First-principles data

[MN12-SX] NaAlTe2 in #122, on the lattice of AgAlTe2: calculated bandgap = 3.25 eV
[HSE06] Na2Al2As3 in #14, +2.4% biaxial strain in the (010) plane: calculated bandgap = 1.84 eV
[HSE06] anatase TiO2 in I41/amd, +1.5% shear strain between [001] and [110]: calculated bandgap = 3.70 eV [measured: unstrained TiO2 (anatase, I41/amd): band gap = 3.2 eV (bulk value)]
[QSGW] AgGaS2 in #156: calculated bandgap = 2.28 eV [measured: AgGaS2 (chalcopyrite, I-42d): band gap = 2.7 eV (298 K)]
[HSE06] HgMn3Se3Te in #156, spins alternating (11-20) planes: calculated bandgap = 1.35 eV
[MN12-SX] C4H8N3O4P in #1, at 3 GPa: calculated bandgap = 4.55 eV
[MGGAC] MgSiAsP in #9, P1 order with 67% unlike pairs: calculated bandgap = 1.98 eV
[MS2] MgIn2SnO6 in #164: calculated bandgap = 0.43 eV
[LDA] wurtzite MgSe in P63mc, -1.5% uniaxial strain along [1-100]: calculated bandgap = 2.44 eV [measured: unstrained MgSe (zincblende, F-43m): band gap = 4.0 eV]
[HSE06] alpha-PbO in #129: calculated bandgap = 1.89 eV [measured: band gap = 1.8 eV (tetragonal alpha-PbO (litharge), single crystal, reflectivity)]
[PBEsol] CO2 in R-3c: calculated bandgap = 6.81 eV
[HSE06] BaAgCuSb2 in #129: calculated bandgap = 0.00 eV
[HSE06] MgV2O4 in #63 (remark: not the ground state; doubtful): calculated bandgap = 1.96 eV
[HSE06] CuMgAlSe3 in #8, on the lattice of CuCdAlSe3: calculated bandgap = 1.77 eV
[HSE12] α-PbO2, -2.4% uniaxial strain along [100], other dimensions held: calculated bandgap = 0.63 eV [measured: unstrained PbO2 (β, P42/mnm): optical gap = 1.7 eV]
[OFR2] Ag3TeSe4 in #65: calculated bandgap = 0.00 eV
[HSE06] KNaAl2Ge2 in #99, at 8 GPa: calculated bandgap = 0.00 eV
[HSE06] YW4Cu3O12 in #204, on the lattice of YCr4Cu3O12: calculated bandgap = 0.00 eV
[HSE06] Pb3Sn3Se2Te4 in #12: calculated bandgap = 0.35 eV
[HSEsol] VWS4 in #12: calculated bandgap = 0.00 eV
[HSE06] TaMoSi2C4 in #156, at 6 GPa: calculated bandgap = 0.00 eV
[LDA (VWN)] NiCo3Al4 in P4/mmm: calculated bandgap = 0.00 eV
[HSE06+D3(BJ)] BiTaSe4 in #12, on the lattice of BiTaS4: calculated bandgap = 0.00 eV
[PBEsol+DMFT] Pd3In2Sn3 in #166: calculated bandgap = 0.00 eV